| Compound | Space group | System | Method | Volume [Å^3/atom] | lab value |
|---|---|---|---|---|---|
| FeV$_{2}$Cu$_{3}$O$_{6}$ | C2/m, No. 12 | - | PBE+U | 11.9 | - |
| rock-salt lanthanum phosphide | Fm-3m, No. 225 | - | DFT-r2SCAN | 27.9 | volume 27.18 Å³/atom (diffraction) |
| TaNb3VN5 | R3m | at 4 GPa | PET-MAD-S 1.6 (machine-learned potential) | 10.2 | - |
| ordered Sn$_{0.1}$Ge$_{0.8}$Si$_{0.1}$ | Cm, No. 8 | +3% biaxial strain parallel to (001) | DFT-PBEsol | 24.5 | - |
| ordered In$_{0.2}$Ga$_{0.6}$Al$_{0.2}$Sb | R3m, No. 160 | - | DFT-PBE | 31.4 | - |
| ordered Ga$_{0.5}$Al$_{0.5}$N | P4/mmm, No. 123 | - | DFT-PBEsol | 8.9 | - |
| W$_{5}$Nb$_{2}$ | C2/m, No. 12 | - | MACE-MPA-0 (machine-learned potential) | 16.6 | - |
| Al$_{8}$Fe$_{4}$Lu | I4/mmm, No. 139 | - | DFT-PBE | 14.4 | volume 14.77 Å³/atom (diffraction) |
| TaC | P63mc | - | PET-OMat-S (machine-learned potential) | 14.1 | TaC (Fm-3m): volume 11.04 Å³/atom (diffraction) |
| stannite Cu2CdSiTe4 | I-42m | +0.8% uniaxial strain along [110] | DFT-PBEsol | 27.5 | - |
| ordered Li$_{3}$P$_{0.5}$As$_{0.5}$ | P-6m2, No. 187 | +1.5% biaxial strain parallel to (10-10) | AM05 | 15.9 | - |
| Ga$_{2}$InP$_{3}$ | P6$_{3}$mc, No. 186 | - | DFT-PBE | 22.7 | - |